DFT results

ε-Cu$_3$Sn (#59), (100)-oriented surface, 8.5 Å film
functional: DFT (PBE)
work function: 4.39 eV

ZrGeSi$_2$N$_4$O$_2$ (#1)
functional: DFT-LDA
volume: 13.4 Å³/atom

SrFe$_2$As$_2$ (strontium iron arsenide) (#139), (101)-oriented surface, 11.3 Å film
functional: DFT (PBE)
remark: doubtful
magnetic moment: 0.38 μB/atom

SiC (#194), (10$\bar{1}$0)-oriented surface, 12.5 Å film
functional: DFT (PBE)
surface energy: 2.97 J/m2
observed: SiC (hexagonal, P63mc): mean surface energy = 3 J/m²

Nb$_2$O$_5$ (niobium oxide) (#55), neutral interstitial fluorine ($\mathrm{F_{i}}$), 28-atom cell
functional: DFT (PBEsol)
computed gap between filled and empty levels: 0.204 eV

BiSbTe3, neutral Te-on-Sb antisite in a sheet, 20-atom cell
functional: DFT (PBEsol)
work function: 4.84 eV

TiPBr (#156), germanium on the phosphorus site (GeP), 1 in 9
functional: HSE06 hybrid DFT
remark: doubtful: the k-mesh, or the interpolation on it, may be too coarse
computed widest gap near the Fermi level: 0.680 eV
computed gap between filled and empty levels: 0.234 eV

ordered Ge$_{0.5}$Si$_{0.5}$O$_2$ (#109)
functional: HSE06@PBE
computed band gap: 4.59 eV

GeCrTe$_3$, aluminum on the chromium site (AlCr) in a sheet, 1 in 6
functional: DFT (PBE)
electron affinity: 4.52 eV

NaInSe2 (R-3m), Ti substituting for In, 25% Ti
functional: WC
remark: doubtful: the moment doesn't fit the electron count, so bands are partly filled on this k-mesh
net spin moment of the cell: 0.719 μB
largest spin moment on one atom: 0.486 μB

TaPbSe2 (P-6m2), (11-20) surface, 8.5 Å film
functional: DFT (PBEsol)
work function: 4.16 eV

InGaO$_3$ (indium gallium oxide) (#148)
functional: MACE-MPA-0 (machine-learned potential)
formation energy: -1.84 eV/atom

TiNbO$_4$ (titanium niobium oxide) (#14), (001)-oriented surface, 7.6 Å film
functional: DFT (PBE)
mean distance to the nearest neighbour: 1.907 Å
distance between the film's outermost nuclei: 6.519 Å
shortest distance between two atoms: 1.836 Å

La2Ni5Cu5 (Amm2)
functional: PW91
density of states within about 0.4 eV of the Fermi level: 0.554 states/eV per atom

ordered Hg$_{0.75}$Zn$_{0.25}$Se$_{0.25}$S$_{0.25}$Te$_{0.5}$ (#8)
functional: r2SCAN meta-GGA
highest zone-centre vibration of the computed cell: 248.6 cm⁻¹
energy of mixing from Hg3ZnSe2Te2 and Hg3ZnS2Te2 in the Cm structure: 3.163 meV/atom

ordered Ta$_{0.5}$Nb$_{0.5}$C (#187), neutral tantalum antisite on the niobium site (TaNb), 32-atom cell, from the pure elements
functional: DFT (PBEsol)
formation energy: -0.02 eV

In6PAs5 (Cm), neutral In vacancy (site 3 of 6), 36-atom cell, from the pure elements
functional: BLYP
remark: doubtful: it includes the strain energy of another functional's geometry
formation energy: 2.27 eV

L12 Pd3Fe (Pm-3m), (111) surface, 4.4 Å film
functional: LDA (VWN)
density of states within about 0.2 eV of the Fermi level: 1.049 states/eV per atom
spin polarisation near the Fermi level: -55.09 %
largest spin moment on one atom: 3.255 μB

TiSi (titanium silicide) (#65), (100)-oriented surface, 9.1 Å film
functional: DFT-LDA
remark: doubtful: it includes the strain energy of another functional's geometry
surface energy: 2.03 J/m2

Li2TaNbO6 (R-3)
functional: DFT (PBE)
hole mass (harmonic mean over directions): 1.852 m_e

Zr$_3$Cu$_4$Si$_2$ (zirconium copper silicide) (#189), arsenic on the silicon site (AsSi), 25% As
functional: DFT (PBE)
lattice constant a: 6.402 Å
lattice constant c: 3.999 Å
mean distance from the doped site to its 3 nearest neighbours: 2.534 Å
change in volume per atom: 0.593 %

In2Ga3AlN6 (P3m1), Pb substituting for In (site 2 of 2), 1 in 8
functional: PET-OMat-S (machine-learned potential)
substitution energy: 2.02 eV

CrSi2-type TaGe$_2$
functional: PET-MAD-S 1.6 (machine-learned potential)
volume: 15.9 Å³/atom
observed: volume = 15.79 Å³/atom (diffraction)

SnSi3Ge4 (P3m1)
functional: r²SCAN+rVV10
density of states within about 0.4 eV of the Fermi level: 0.075 states/eV per atom

ordered Sn$_{0.1}$Si$_{0.4}$Ge$_{0.5}$ (#8), phosphorus on the germanium site (PGe) (next to 4 Si), 1 in 15
functional: GFN1-xTB (tight binding)
computed widest gap near the Fermi level: 0.266 eV
computed gap between filled and empty levels: 0.000 eV

YScCl2 (P2/m)
functional: DFT-LDA
remark: doubtful: it includes the strain energy of another functional's geometry
formation energy: -1.68 eV/atom

LiZnP (lithium zinc phosphide) (#216)
functional: DFT (PBEsol)
bulk modulus: 71 GPa

monoclinic ZnWO$_4$, nitrogen on the oxygen site (NO) (3-fold site), 6.25% N
functional: r²SCAN+D3(BJ)-ATM
net spin moment of the cell: 1 μB
largest spin moment on one atom: 0.628 μB

CuPt-ordered In$_{0.5}$Ga$_{0.5}$As, (11$\bar{2}$0)-oriented surface, 12.5 Å film
functional: DFT (PBEsol)
surface energy: 0.56 J/m2

NbVN$_2$ (niobium vanadium nitride) (#25), antimony on the niobium site ($\mathrm{Sb_{Nb}}$), 12.5% Sb
functional: r2SCAN meta-GGA
remark: doubtful: the average over energy may be far from the value at the Fermi level itself, and can even change the other way
density of states within about 0.4 eV of the Fermi level: 0.140 states/eV per atom

CoCu$_2$ intermetallic (#139), (100)-oriented surface, 4.9 Å film
functional: DFT (PBEsol)
density of states within about 0.2 eV of the Fermi level: 0.772 states/eV per atom
spin polarisation near the Fermi level: -52.94 %
largest spin moment on one atom: 1.764 μB

Pt$_2$Te$_3$ (platinum telluride) (#12), neutral platinum self-interstitial ($\mathrm{Pt_{i}}$), 30-atom cell
functional: SCAN
density of states within about 0.4 eV of the Fermi level: 0.311 states/eV per atom